First-principles data

Cs2PbSnBr6 (Fm-3m)
functional: DFT (r2SCAN)
unit-cell parameter a: 11.76 angstrom
density ρ: 4.370 g/cm³
average nearest-neighbor distance: 3.167 angstrom
d_min(Cs–first shell): 4.159 angstrom
distance from Cs to its farthest first-shell neighbor: 4.159 angstrom

BiCuSO (P4/nmm)
functional: DFT (LDA)
density ρ: 8.721 g/cm³
average nearest-neighbor distance: 2.323 angstrom
unit-cell parameter a: 3.808 angstrom
lattice constant c: 8.418 angstrom
⟨d_NN⟩ (S site, 4-fold coordination): 2.353 angstrom
lab value: a = 3.867, c = 8.546 Å (powder XRD)

WHf3Ge3Si5 (P2, monoclinic)
functional: PET-OMAD-S (machine-learned potential)
bulk modulus B: 145 GPa

SnSiN2O (Cc, monoclinic)
functional: rev-vdW-DF2
remark: doubtful: it includes the strain energy of another functional's geometry
formation energy per atom: -1.00 eV per atom

AlPtCo2 (Pmmm, orthorhombic), -0.8% (100) biaxial strain
functional: EAM (force field)
cell volume per atom: 13.1 Å3/atom

BeCd3S2Se2 (P3m1)
functional: DFT-PBEsol
formation energy per atom: -0.60 eV per atom

Nb2TaC3 (Immm, orthorhombic)
functional: DFT-PBE
formation energy per atom: -0.63 eV per atom

MoW5 (Cmmm, orthorhombic), -3% [100] uniaxial strain
functional: DFT-PBE
cell volume per atom: 15.9 Å3/atom

Co2MoW (Cmmm, orthorhombic)
functional: DFT (LDA)
calculated band-gap energy: 0.00 eV

In2GaN3 (P-3m1, trigonal), fixed AlIn2N3 cell
functional: PBE0@PBE
calculated band-gap energy: 2.07 eV

NbP (I41md), -3% biaxial strain in the (001) plane, other dimensions held
functional: MACE-MPA-0 (machine-learned potential)
remark: without LO-TO splitting
top zone-centre optical mode: 354 1/cm
lab value: unstrained NbP (I41md): highest zone-centre phonon 391 cm⁻¹ (single crystal, Raman at room temperature)

CdNaSb (Pnma, orthorhombic), -1.2% (100) biaxial strain
functional: DFT (r2SCAN)
distance from Cd to its farthest first-shell neighbor: 3.002 angstrom
relative change in the (100) interplanar spacing: 0.799 %

Zn4CdMgO6 (P3m1, trigonal), uniaxial [1-100] strain of +1.5%, laterally clamped
functional: DFT-PBEsol
elastic strain energy: 1.483 meV/atom
σ_uniaxial (tensile > 0): 2.638 GPa

CuZr (P4/nmm, tetragonal)
functional: DFT-PBEsol
formation energy per atom: -0.13 eV per atom

NdLaSe6, sheet
functional: DFT-PBEsol
work function: 5.62 eV

scheelite strontium tungsten oxide (I4_1/a, tetragonal), under biaxial strain of -4.5% in the (001) plane, other dimensions fixed
functional: DFT (r2SCAN)
average nearest-neighbor distance: 1.901 angstrom
d_min(W–first shell): 1.786 angstrom
distance from W to its farthest first-shell neighbor: 1.786 angstrom